DFT results

Calculations on a neutral Ge-on-Si antisite (site 2 of 3) in Ge5Si3 (space group P3m1) (32-atom cell, Ge-rich) with MACE-MPA-0 (machine-learned potential) yield a ΔE_f of 0.06 eV.
With vdW-DF-cx, we obtain for ZrTa5C6 (space group P-3m1) a mean density of states in a window of roughly ±0.4 eV centred on E_F of 0.304 states/eV per atom.
Calculations on a sheet of InGaS2 (space group R3m) (1 layer) with HSE06@PBE (remark: doubtful) yield an electron affinity of 3.98 eV.
With PET-OMAD-S (machine-learned potential), we obtain for Na1 S1 Sc1 Te1 (space group R3m) a shear modulus (VRH average) of 26.47 GPa, an isotropic Young's modulus in the Voigt–Reuss–Hill (VRH) scheme of 65.90 GPa, a stiffness matrix element C11 of 89.50 GPa, a stiffness matrix element C12 of 21.85 GPa, a stiffness matrix element C13 of 24.41 GPa and a stiffness matrix element C33 of 69.00 GPa.
Calculations on Mo1 Re1 S4 (space group Pmma) with rev-vdW-DF2 yield a heat of formation of -0.80 eV per atom.
With PBE+D3(BJ), we obtain for Hf3 S5 Se1 (space group P31m) a bulk elastic modulus of 38 GPa.
Calculations on a (010)-oriented surface of Bi3 S3 Sb1 Te3 (space group Cm) (6.3 Å thick) with DFT (PBE) (remark: doubtful: it includes the strain energy of another functional's geometry) yield a surface energy γ of 0.35 J/m2.
Calculations on an isolated sheet of As2 Te3 with PET-OMAD-S (machine-learned potential) yield a heat of formation of 0.11 eV per atom.
Calculations on mawbyite (H2PbFe2As2O10) with DFT (PBE) (remark: not the ground state) yield a length of lattice vector a of 9.278 Å, a lattice parameter b of 6.287 Å, a lattice constant c of 7.728 Å and an interaxial angle β in the conventional cell of 114.4 deg. In experiments on it, a = 9.066, b = 6.286, c = 7.564 Å (X-ray structure refinement, on the paper's own axes).
With PBE+D3, we obtain for a (001)-oriented surface of B1 MgO (6.4 Å thick) a surface energy γ of 1.28 J/m2. As measured, the (001) surface of MgO (Fm-3m) has a surface energy of 1.2 J/m² ((001) face, extrapolated to 0 K).
Calculations on the (10-10) surface of w-BN (space group P63mc) (8.9 Å film) with DFT (LDA) yield an E_vac − E_VBM of 6.68 eV.
Calculations on a sheet of Sb2Se3 with DFT (PBEsol) yield a mean NN distance of 2.636 Å, a z_max − z_min of the atomic positions of 6.934 Å, a length of lattice vector a of 3.932 Å, a lattice parameter b of 14.19 Å and a mean Se NN distance of 2.642 Å.